DFT results

formula & symmetry & case & method & remark & volume per atom [Å³ per atom] & measured \\
\hline
L12 Pt$_3$In & - & - & PET-OMat-S (machine-learned potential) & - & 17 & volume = 15.86 Å³/atom (diffraction) \\
NaI & Fm-3m & -3% uniaxial strain along [111] & r2SCAN & - & 33 & unstrained NaI (Fm-3m): volume = 33.90 Å³/atom (diffraction) \\
GaAl$_2$B$_2$N$_5$ & Cm, no. 8 & - & PBEsol & - & 9 & - \\
YScV$_2$Si$_4$S$_4$ & I4mm, no. 107 & - & PET-MAD-S 1.6 (machine-learned potential) & - & 16 & - \\
praseodymium monophosphide & Fm$\bar{3}$m, no. 225 & - & MACE-MPA-0 (machine-learned potential) & - & 26 & volume = 25.15 Å³/atom (diffraction) \\
ordered Si$_{0.5}$Ge$_{0.25}$Sn$_{0.25}$ & Cm, no. 8 & uniaxial [100] strain of -0.5% & MACE-MPA-0 (machine-learned potential) & - & 24 & - \\
KLaTi$_2$O$_6$ & Amm2, no. 38 & - & RPBE & - & 13 & - \\
yttrium orthoscandate & Pm$\bar{3}$m, no. 221 & - & MACE-MPA-0 (machine-learned potential) & - & 13 & - \\
PdNiAuZn & P4$_2$/mmc, no. 131 & - & PBE & doubtful: the cells may differ in a second way, such as a distortion that only some of them made, so their differences needn't come from the stated change & 14 & - \\
YSbO$_4$ & I4$_1$/amd, no. 141 & - & MACE-MPA-0 (machine-learned potential) & - & 15 & - \\
AsGaAl$_2$N$_4$ & Pm, no. 6 & - & MACE-MPA-0 (machine-learned potential) & - & 12 & - \\
lithium gallium disulfide & P$\bar{4}$m2, no. 115 & - & PBEsol & - & 20 & LiGaS2 (Pna21): volume = 19.90 Å³/atom (diffraction) \\